Computed values

Ag2PdF3Br in Amm2 by rMGGAC → hole effective mass (harmonic mean over directions) 1.745 m0
beryllium mercury copper sulfide (BeHgCuS3) in Imm2 by MACE-MPA-0 (machine-learned potential) → softest optical mode frequency at q = 0 (negative if unstable) 36.49 cm⁻¹
Fe8Sn in I4/mmm by PET-OMat-S (machine-learned potential) → softest optical mode frequency at q = 0 (negative if unstable) -37.08 cm⁻¹
Ti5Ni3Pd3Al in Imm2 by r2SCAN → electronic density of states near the Fermi level (within about 0.4 eV) 1.038 states/eV per atom
Zr4AsSe5 in C2/m, -1.2% biaxial strain in the (001) plane by r2SCAN → distance from zirconium to the furthest atom in its first coordination sphere 2.759 Å, relative change in the (001) interplanar spacing 0.826 %
GaAl4N5 in I4/m, -3% uniaxial strain along [100] by PET-MAD-S 1.6 (machine-learned potential) → atomic volume 8.4 A^3/atom
potassium tantalum bromide (K2TaBr6) in Fm-3m by PET-MAD-S 1.6 (machine-learned potential) → atomic volume 31.7 A^3/atom
yttrium aluminum tantalum oxide (Y3Al3Ta2O14) in C2 by PBEsol → hole effective mass (harmonic mean over directions) 2.295 m0
MgAl2GeO6 in P-3m1, -2.4% biaxial strain in the (0001) plane, other dimensions held by rev-vdW-DF2 → energy relative to the unstrained structure 16.96 meV per atom, average in-plane normal stress (+ tensile, − compressive) -10.90 GPa
HfTiIr2Co2Ga2 in P-4m2 by PET-OMat-S (machine-learned potential) → heat of formation -0.64 eV/atom
lead tin selenide (Pb3SnSe4) in C2/m, at 2 GPa by r2SCAN → atomic volume 27.9 A^3/atom
C4Cl4S3 in P-1, +0.75% biaxial strain in the (001) plane by rVV10 → energy relative to the unstrained structure 0.198 meV per atom, average in-plane normal stress (+ tensile, − compressive) 0.196 GPa
Rh2CoPtAl4 in R-3m by PET-OMat-S (machine-learned potential) → heat of formation -0.90 eV/atom
kyanite (Al2SiO5) in P-1, -2.4% biaxial strain in the (100) plane by r2SCAN → hole effective mass (harmonic mean over directions) 2.143 m0, energy relative to the unstrained structure 15.78 meV per atom, average in-plane normal stress (+ tensile, − compressive) -11.40 GPa
cesium potassium titanium fluoride (Cs2KTiF6) in Fm-3m, -0.75% biaxial strain in the (111) plane by r2SCAN → atomic volume 18.7 A^3/atom [experiment: unstrained Cs2KTiF6 (Fm-3m): volume = 18.93 Å³/atom (diffraction)]
Nb8Mo6FeNi in Fmmm, at 6 GPa by PBEsol → atomic volume 15.3 A^3/atom
zirconium tantalum niobium nitride (Zr2Ta3NbN2) in P4mm, -1.6% biaxial strain in the (001) plane by PET-OMat-S (machine-learned potential) → energy relative to the unstrained structure 6.933 meV per atom, average in-plane normal stress (+ tensile, − compressive) -4.542 GPa
zirconium iridium selenide (Zr6IrSe2) in P-62m by optPBE-vdW → heat of formation -0.82 eV/atom
NaCl3 (sodium trichloride) in R-3m, +1% uniaxial strain along [1-100] by PBEsol → energy relative to the unstrained structure -0.078 meV per atom, uniaxial stress (tension positive) 0.048 GPa
NbSiC2 in P3m1 by r2SCAN → electronic density of states near the Fermi level (within about 0.4 eV) 0.368 states/eV per atom
PbHgSe2 in Amm2, at 4 GPa by vdW-DF3-opt2 → electronic density of states near the Fermi level (within about 0.2 eV) 0.325 states/eV per atom, average band velocity magnitude at E_F 4.574 10⁵ m/s
Rb2SiSb2 in Ibam by rVV10 (remark: doubtful: it includes the strain energy of another functional's geometry) → heat of formation -0.29 eV/atom
intermetallic Ta8NbV5 in Pm, -1% uniaxial strain along [100] by MACE-MPA-0 (machine-learned potential) → atomic volume 16.5 A^3/atom
In5BN5P in Cm by PBEsol → electronic density of states near the Fermi level (within about 0.4 eV) 0.038 states/eV per atom
TiMo2Se6 in P3m1, +5.4% shear strain between [1-100] and [11-20] by rev-vdW-DF2 → computed bandgap energy 0.00 eV
Ca4Ni4Si3Ge in R3, +4.5% biaxial strain in the (0001) plane by r2SCAN → atomic volume 20.1 A^3/atom
Ba4Ga6O12S in I-43m by r2SCAN → computed direct gap E_g,dir 2.717 eV
VS3 in P-1, +1.5% shear strain between [100] and [010] by rVV10 → net magnetic moment μ 0.00 Bohr magnetons per atom
intermetallic Ti2Ir in I4/mcm by PET-OMAD-S (machine-learned potential) (remark: without LO-TO splitting) → highest Γ-point phonon frequency 254 cm⁻¹
intermetallic Cr3Co4Sn2 in P-3m1 by r2SCAN (remark: not the ground state) → net magnetic moment μ 1.06 Bohr magnetons per atom
MgIrLi2 in F-43m by PET-MAD-S 1.6 (machine-learned potential) → compression modulus 68 GPa
intermetallic YPdSn2 in P4/nmm by PBEsol → atomic volume 22.3 A^3/atom